Benchmark for NaBaNdGe3O9 (P212121)

Volume. In the lab it is 14.76 Å³/atom (diffraction). Calculations give 14.8 Å³/atom with DFT (r2SCAN).